DFT results

When orthorhombic Na3YC3O9 (Ama2) is calculated with HSE06, the calculated band gap is 6.97 eV. When orthorhombic InCdSbTe (Pmn21) is calculated with r2SCAN+rVV10, the volume is 34.6 Å³ per atom. When L-Mg2NF is calculated with HSE06, the calculated band gap is 3.60 eV. When monoclinic Zn2CdMg2Se5 (C2) is calculated with HSE06, the calculated least direct gap is 2.71 eV and the calculated band gap with spin-orbit coupling is 2.57 eV. When tetragonal Ti3Zr4Pb9O24 (I4mm) (no spin) is calculated with r2SCANh, the volume is 13.9 Å³ per atom. When the (061) orthorhombic Cu7Ni5 surface (Cmmm) is calculated with r2SCAN, the surface energy is 1.81 J/m². We ran r2SCAN+rVV10 on the (103) orthorhombic Y3SiS2 surface (Immm) and found that its work function is 3.05 eV. We ran r2SCAN+rVV10 on monoclinic SbS2 (C2/m) and found that its bulk modulus is 32 GPa. When tetragonal BiPd2Lu5 (I4/mcm) is calculated with r2SCAN+rVV10, the density is 11.26 g/cm³, the energy above competing phases is -7 meV/atom, the cohesive energy is 5.03 eV/atom and the states at Fermi level is 0.49 per eV per atom. When the (10-13) surface of SrNi3Ge2 (P63/mmc) (no spin) is calculated with r2SCAN, the surface energy is 1.30 J/m². We ran r2SCANh on tetragonal Ba24Ge7O40C (I-4m2) and found that its energy of formation is -2.71 eV per atom. When orthorhombic Cd3SbO7B (Pna21) is calculated with r2SCAN, the volume is 13.8 Å³ per atom. We ran r2SCAN on tetragonal Al8Cu4Lu (I4/mmm) and found that its root-mean-square Fermi velocity is 6.67 10⁵ m/s, its plasma frequency along a is 4.43 eV, its plasma frequency along b is 4.43 eV and its plasma frequency along c is 4.61 eV. When the (0001) hexagonal TiNi2Si surface (P63/mmc) is calculated with r2SCAN, the adsorption energy of whole H2S in r2SCAN is -1.01 eV. We ran DD-r2SCANH with spin-orbit coupling on Ag3NSeO3 (R3c) and found that its excess of the least direct gap over the band gap by DD-r2SCANH is 0.10 eV. We ran HSE06 on Ba3WO6 (Fm-3m) and found that its calculated band gap is 4.09 eV. When a dilute Mo solute in Zr3GaC2 (P63/mmc) is calculated with r2SCAN, the heat of solution of Mo is 0.34 eV, the heat of solution of Mo at saturation is 0.41 eV and the change of volume by one atom of Mo is -8.7 Å³. We ran r2SCAN on the (010) orthorhombic TaSc4N5 surface (Immm) and found that its adsorption energy of whole N2 in r2SCAN is -0.44 eV. We ran r2SCAN+rVV10 on the (111) tetragonal GeAsTe2 surface (P4/mmm) and found that its surface energy is 0.24 J/m². We ran r2SCAN on monoclinic Ta16Sc15YO64 (C2) and found that its volume is 11.7 Å³ per atom. When tetragonal ZrScSb (I4/mmm) (no spin) is calculated with r2SCAN, the energy of formation is -0.84 eV per atom. Experimentally, SrTiO3 (I4/mcm) has a band gap of 3.2 eV (single crystal, 4.2 K, spectroscopic ellipsometry). We ran HSE06 on tetragonal strontium titanate (I4/mcm) and found that its calculated band gap is 3.40 eV. When tetragonal SnPbCa2Te4 (P4/mmm) is calculated with an optimally tuned hybrid (PBE-based), the tuned share of exact exchange at short range is 31.2 % and the spread of the Wannier function that it's tuned on is 6.37 Å². We ran r2SCAN on monoclinic Al2InAu6 (C2/c) and found that its net moment is 0.00 μB per atom.